Computed values

## CsICl6 [R-3], -1.5% biaxial strain in the (0001) plane
HSE06+BSE results
exciton binding energy (lowest direct state): 1.535 eV
lowest dipole-allowed exciton energy: 2.312 eV
threshold energy for strong absorption (10 per micrometer): 2.216 eV

## C4H6N4O3Se2 [#2], at 2 GPa
rVV10 results
average electron effective mass: 2.11 m_0

## Ta4IrCu3 [Pmmm]
SevenNet-0 (machine-learned potential) results
lowest zone-centre optic mode frequency (negative when imaginary): -25.04 cm-1

## B2 MnPd [Pm-3m]
MS1 results
remark: not the ground state
density of states N(E) averaged over approximately EF ± 0.2 eV: 0.527 states/eV per atom
spin polarisation of the electronic states near the Fermi level: -40.89 %
maximum local spin moment: 4.127 μB
experimental value: MnPd (CuAuI type, P4/mmm): ordered moment 4.4 μB (for Mn, 298 K, neutron diffraction)

## O1 Ti6 [#162], +2% uniaxial strain along [0001]
CHGNet 0.3.0 (machine-learned potential) results
atomic volume: 16 A^3/atom
experimental value: unstrained O1 Ti6 (P-31m): volume 15.43 Å³/atom (diffraction)

## C10H12Br2CuN4O2 [#2]
optB86b-vdW results
maximum local spin moment: 0.461 μB

## Co1 Fe2 Ni3 [#156]
MACE-MPA-0 (machine-learned potential) results
formation enthalpy: 0.0 eV atom⁻¹

## Ge1 Mn16 Sn1 [#12], +2.4% uniaxial strain along [010]
hybrid DFT (HSE06) results
remark: doubtful: the average over energy may be far from the value at the Fermi level itself, and can even change the other way
density of states N(E) averaged over approximately EF ± 0.4 eV: 0.496 states/eV per atom